DFT results

With r²SCAN+rVV10, we obtain for Ba<sub>4</sub>Pt (space group Pm-3m) ((001) in-plane biaxial strain of +0.75%) a volume per atom of 51.0 Å³ per atom. Calculations on TaCo<sub>3</sub>Al<sub>2</sub> (space group P4/mmm) with LDA yield a volume per atom of 11.8 Å³ per atom. Calculations on NiRu<sub>7</sub> (space group Fm-3m) with r2SCAN yield a volume per atom of 13.3 Å³ per atom. Calculations on Mg<sub>2</sub>HgZnSeTe<sub>3</sub> (space group Amm2) with r2SCAN yield a volume per atom of 31.0 Å³ per atom. Calculations on BaCa2Ag3O6 (space group C2/m) with SOGGA yield a volume per atom of 14.1 Å³ per atom. With PBEsol, we obtain for LaCo2Ge2 (space group I4/mmm) a volume per atom of 16.5 Å³ per atom. With r2SCAN, we obtain for Pd<sub>5</sub>Ag (space group C2/m) ((001) in-plane biaxial strain of +1%) a volume per atom of 15.4 Å³ per atom. Calculations on LaNi<sub>2</sub>Ge (space group Cmcm) ((001) in-plane biaxial strain of -1.6%) with PBEsol yield a volume per atom of 17.2 Å³ per atom. With LDA, we obtain for Ga<sub>2</sub>AlSb<sub>2</sub>P (space group Imm2) a volume per atom of 25.0 Å³ per atom. With PBEsol, we obtain for MnP-type VS a volume per atom of 13.1 Å³ per atom. Experiment gives it a volume of 14.11 Å³/atom (diffraction). With PBEsol, we obtain for InGa<sub>4</sub>As<sub>3</sub>Sb<sub>2</sub> (space group Imm2) a volume per atom of 26.1 Å³ per atom. With PBEsol, we obtain for monoclinic SrBiO<sub>3</sub> ((010) in-plane biaxial strain of +1.5%) a volume per atom of 15.7 Å³ per atom. Measurements on unstrained SrBiO3 (P21/c) find a volume of 15.38 Å³/atom (diffraction). With r²SCAN+D3(BJ)+SOC, we obtain for C<sub>5</sub>H<sub>5</sub>Cl<sub>3</sub>Zr (space group P2<sub>1</sub>/m) (at p = 1.5 GPa) a volume per atom of 13.4 Å³ per atom. Calculations on In<sub>3</sub>Ga<sub>4</sub>AlAs<sub>8</sub> (space group Pm) with PBEsol yield a volume per atom of 24.8 Å³ per atom. With r2SCAN, we obtain for PbSnTe<sub>2</sub> (space group P4/mmm) a volume per atom of 33.7 Å³ per atom. Calculations on Sc<sub>3</sub>Pd<sub>2</sub>GaSn<sub>3</sub> (space group P-6) with TM yield a volume per atom of 19.7 Å³ per atom.